Computed values

At the SCAN0 level, ordered Mg0.25Hg0.75S in #12 (fixed MgHg3Se4 cell) shows a calculated band gap of 2.27 eV.
At the rev-vdW-DF2 level, F5 I1 in #36 shows an average volume per atom of 16.1 Å^3/atom. As measured, F5 I1 (C2/c) has a volume of 15.91 Å³/atom (diffraction).